With DFT (PBEsol), we obtain for tetragonal Ni6Fe5Mn in #123 a volume per atom of 10.7 A^3/atom. Calculations on WMoS4 in P-6m2 (+1.5% uniaxial strain along [0001]) with r2SCAN+D3(BJ) yield an average strain perpendicular to the loading direction of -0.043 %. Calculations on tetragonal Al3NAs2 in #119 with DFT (PBEsol) yield a volume per atom of 17.7 A^3/atom. Calculations on orthorhombic Li3PO4 in #62 with DFT (PBEsol) yield a volume per atom of 9.8 A^3/atom. Measurements on Li3PO4 (Pnma) find a volume of 9.89 Å³/atom (diffraction). Calculations on AgYSe2 in P3m1 (on the lattice of AgBiSe2) with DFT (PBEsol) yield a theoretical band gap of 0.98 eV. With PET-MAD-S 1.6 (machine-learned potential), we obtain for orthorhombic Zn2LaSi2 in #44 (remark: without LO-TO splitting) a highest-frequency Γ mode without LO–TO splitting of 312 cm⁻¹. With PBE0@PBE, we obtain for rhombohedral PbSiC2 in #160 (-2% biaxial strain parallel to (0001)) a theoretical E_g (direct) of 1.982 eV. Calculations on rhombohedral Ta2VTi2C5 in #166 ((0001) in-plane biaxial strain of +1.5%, no out-of-plane cell relaxation) with r2SCAN meta-GGA yield an average distance from each atom to its closest neighbor of 2.188 Å, a distance from carbon to the closest atom in its first coordination shell of 2.150 Å and a d_max from C to its first coordination shell of 2.230 Å. Calculations on cubic AgMn3Cr4O12 in #204 with r2SCAN meta-GGA yield a net spin moment of 1.10 μB per atom. With DFT (PBE), we obtain for rhombohedral GaInO3 in #155 (-1.5% biaxial strain parallel to (10-10)) a static dielectric constant κ of 15.2. Calculations on orthorhombic Sn2Co2CuAg3 in #38 (+3% [100] uniaxial strain) with DFT-LDA yield a theoretical band gap of 0.00 eV. Calculations on monoclinic Al2Ga2N3As in #6 with WC yield a theoretical band gap of 0.00 eV.